First-principles data

DFT-PBE gives Au2BaSnO4 (space group P-3m1) (on the lattice of Au2PbSnO4) a calculated energy gap of 0.00 eV. DFT-PBE gives PrSbTe (space group P4/nmm) a theoretical density of 7.284 g/cm^3, an average nearest-neighbor distance of 3.166 Å, a lattice parameter a of 4.373 Å, a unit-cell parameter c of 9.307 Å and a ⟨d⟩ from the Pr site to its 9 NNs of 3.294 Å. DFT (LDA) predicts that TaNb2VO10 (space group Pm) (at 12 GPa) has a directionally averaged hole effective mass (harmonic mean) of 2.328 m_0. DFT-PBE gives AgO2 (space group Fd-3m) a V/N of 15.8 A^3/atom. DFT-r2SCAN predicts that AuAg2Bi2 (space group Cmce) (at 1 GPa) has a N(E) within ~0.2 eV of E_F of 0.411 states/eV per atom. PBE0 predicts that SiSn (space group R3m) has a calculated minimum vertical band gap of 1.563 eV. In the lab, MgS (B1, Fm-3m) at ambient pressure shows a refractive index of 2.271 (at 589 nm). In the lab, MgS (rock-salt, Fm-3m) at ambient pressure shows an electronic permittivity of 5.11. PBEsol+D3(BJ)-ATM gives rock-salt magnesium sulphide (at 10 GPa) a mean high-frequency relative permittivity of 5.602, an orientationally averaged refractive index in the long-wavelength limit of 2.367 and a n_e − n_o of 0.000. PBE+D3(BJ) gives Hf2TiSe6 (space group R-3) (+1.2% uniaxial strain along [11-20]) a V/N of 23.2 A^3/atom. DFT-PBE predicts that InGaNAs (space group Pm) (+1% biaxial strain in the (001) plane) has a d_max from In to its first coordination shell of 2.517 Å and an ε_zz (z normal to the (001) plane) of -0.563 %. DFT-r2SCAN predicts that Te2SO9 (space group Cmmm) (at 8 GPa) has a N(E) within ~0.4 eV of E_F of 0.127 states/eV per atom. Measurements on HfSi (Pnma) find a volume of 16.97 Å³/atom (diffraction). DFT (LDA) predicts that hafnium monosilicide (space group Cmmm) has a V/N of 16.5 A^3/atom. DFT-PBE predicts that ZrGe3O8 (space group C222) (on the lattice of ZrTi3O8) has an average electron effective mass of 0.36 m_0.